{"formula": "MgAu2O4", "sg": "I4_1", "xc": "r²SCAN", "formation energy [eV per atom]": -0.97}
{"formula": "Co2NiPd", "sg": "P4/nmm", "xc": "r²SCAN", "largest atomic moment [μB]": 2.08, "magnetisation [T]": 1.19, "size of the spin polarisation at Fermi level [%]": 66, "lead of parallel spins over the best other order [meV per magnetic atom]": 62}
{"formula": "Ar2AgBiF6", "sg": "Fm-3m", "xc": "r²SCAN", "formation energy [eV per atom]": -1.49}
{"formula": "Cs2LiMnH6", "sg": "P-3m1", "xc": "HSE", "calculated band gap [eV]": 2.75}
{"formula": "Pd3Sb", "sg": "I4/mcm", "xc": "r²SCAN", "calculated band gap [eV]": 0.00}
{"formula": "GeNb2Te4", "sg": "P2_1/c", "xc": "r2SCAN+rVV10", "calculated band gap [eV]": 0.00}
{"formula": "ZnMnCr4S8", "sg": "F-43m", "xc": "r²SCAN", "magnetic moment [μB per atom]": 0.50}
{"formula": "Ta5Cu4Si4", "sg": "I4/m", "xc": "GGA-PBE", "density [g/cm³]": 11.25, "cohesive energy [eV/atom]": 6.06, "states at Fermi level [per eV per atom]": 0.28}
{"formula": "Rb2Y9Se9", "sg": "I4/mmm", "xc": "r²SCAN", "density [g/cm³]": 4.86, "energy above competing phases [meV/atom]": 53, "cohesive energy [eV/atom]": 4.83}
{"formula": "Pt3SbSe5", "sg": "R3", "xc": "r²SCAN", "magnetic moment [μB per atom]": 0.00}
{"formula": "ScMgSi", "sg": "Pnma", "xc": "r²SCAN", "density [g/cm³]": 2.83, "energy above competing phases [meV/atom]": 81, "cohesive energy [eV/atom]": 3.98, "states at Fermi level [per eV per atom]": 0.54}
{"formula": "Cu3SbI6", "sg": "P31m", "xc": "DD-r2SCANH with spin-orbit coupling", "calculated band gap [eV]": 1.82}
{"formula": "EuTaO4", "sg": "C2/c", "xc": "r2SCAN+rVV10", "remark": "the magnetic order is undecided", "magnetic moment [μB per atom]": 1.00}
{"formula": "EuAg2Si2", "sg": "I4/mmm", "measured": "volume 19.48 Å³/atom (diffraction)", "xc": "GGA-PBE", "volume [Å³ per atom]": 19.6}
{"formula": "Mn2FeSi", "sg": "F-43m", "xc": "GGA-PBE", "formation energy [eV per atom]": -0.34}
{"formula": "CaAl2Si2-type BaCd2As2", "sg": "P-3m1", "xc": "a fit to the RPA's screening (on r2SCAN's bands)", "inverse range of the screening [Å⁻¹]": 1.21}